Simulation summary

Ta2AlC [P63/mmc] | PBEsol on rescaled r2SCAN geometries | enthalpy of formation -0.6 eV/atom
orthorhombic iridium triiodide [Fddd] | rev-vdW-DF2 (remark: not checked against measurements) | enthalpy of formation (from solid Ir and I₂ gas) -0.4 eV/atom
rock salt vanadium(III) nitride [Fm$\bar{3}$m] | rev-vdW-DF2 (remark: not checked against measurements; has imaginary modes) | enthalpy of formation -1.1 eV/atom [experiment: formation enthalpy -217.9 kJ/mol (298 K, Kubaschewski thermochemical tables)]
monoclinic niobium(V) fluoride [C2/m] | optB88-vdW//rev-vdW-DF2 (remark: not checked against measurements; has imaginary modes) | enthalpy of formation -3.3 eV/atom [experiment: formation enthalpy -1813.8 kJ/mol (298 K)]
orthorhombic Pd$_{3}$B [Pnma] | r2SCAN+rVV10//rev-vdW-DF2 (remark: not checked against measurements; counts from a falsely ferromagnetic state of an element) | enthalpy of formation -0.3 eV/atom
tetragonal Nb$_{4}$N$_{3}$ [I4/mmm] | RPBE on r2SCAN geometries | enthalpy of formation -0.8 eV/atom
orthorhombic platinum(VI) fluoride | RPBE//rev-vdW-DF2 (remark: not checked against measurements; open d shells are described poorly without a U) | enthalpy of formation -1.1 eV/atom
tetragonal Nb$_{3}$Si | r2SCAN+rVV10//rev-vdW-DF2 | enthalpy of formation -0.5 eV/atom